First-principles data

According to PBE+D3(BJ), a neutral As-on-Al antisite (4-fold site) in Al3N2As (Imm2) (30-atom cell) has a density of states within about 0.4 eV of the Fermi level of 0.109 states/eV per atom.
Experimentally, SnSe (orthorhombic (GeS-type, Pnma)) has an ionisation energy of 4.92 eV ((100) face, XPS secondary cut-off). At the rVV10 level, a sheet of alpha-SnSe (Pnma) (1 layer) shows an ionization energy of 4.53 eV.
At the hybrid DFT (HSE06) level, a (11-20)-oriented surface of GaBP2 (P3m1) (5.2 Å film) shows an electron affinity of 5.06 eV.
According to PBE+D3(BJ), a slab cut parallel to the (001) plane of strontium hydride SrH2 (about 14 Å thick, with Br for the outermost H) has a calculated smallest direct gap of 3.518 eV.